| Compound | Space group | Method | Atomic volume [A^3/atom] | experiment |
|---|---|---|---|---|
| Sc4SiN3 | P6_3/mmc | r²SCAN | 13.2 | - |
| silver(I) selenide | Pnma | r2SCAN+rVV10 | 19.9 | Ag2Se (P212121): volume 19.86 Å³/atom (290 K, diffraction) |
| Ni2MnAl | Fm-3m | r²SCAN | 12.0 | - |
| NiRu3Ga4 | Im-3m | r2SCAN+rVV10 | 13.0 | - |
| ordered InSe0.75S0.25 | R3m | r2SCAN+rVV10 | 28.6 | - |
| ordered Cd0.75Zn0.25S | I-42m | r²SCAN | 23.7 | - |
| beryllium diphosphide | C2/c | r²SCAN | 15.8 | - |
| Cu2CdSnSe3S | Cm | r²SCAN | 23.7 | - |
| Ti4ZnIn3 | P4/mmm | r²SCAN | 18.2 | - |
| PbNiF6 | R-3 | r²SCAN | 13.4 | volume 13.71 Å³/atom (diffraction) |
| Y3InO6 | Ia-3 | r²SCAN | 14.5 | - |
| BiInS4 | P2/m | vdW-DF3-opt2 | 24.6 | - |